DFT results

r2SCAN+rVV10 predicts that intermetallic LiRuGaSn (F-43m, #216) has a shear modulus of 30 GPa and a Young's modulus of 84 GPa.

r2SCAN gives ordered YbZr0.75Ti0.25O3 (P-1, #2) a shear modulus of 84 GPa and a Young's modulus of 218 GPa.

r2SCAN+rVV10 predicts that the indium molybdenum oxide InMo2O4 (P-1, #2) has a shear modulus of 37 GPa and a Young's modulus of 93 GPa.

PBEsol gives the platinum aluminum silicide PtAlSi (F-43m, #216) a shear modulus of 40 GPa and a Young's modulus of 110 GPa.

r2SCAN+rVV10 gives the lanthanum platinum nitride La2PtN2 (I4/mmm, #139) a shear modulus of 59 GPa and a Young's modulus of 153 GPa.

r2SCAN predicts that B6O (Cmcm) has a shear modulus of 222 GPa and a Young's modulus of 506 GPa. Measurements on B6O (R-3m) find a shear modulus of 206 GPa (polycrystal) and a Young's modulus of 470 GPa (ceramic, 298 K, with <1% boron, extrapolated to zero porosity).

r2SCAN gives the lanthanum palladium telluride LaPd4Te2 (P42/mnm, #136) a shear modulus of 31 GPa and a Young's modulus of 85 GPa.

r2SCAN+rVV10 predicts that CdIn30TcSe40S8 (P1, #1) has a shear modulus of 22 GPa and a Young's modulus of 55 GPa.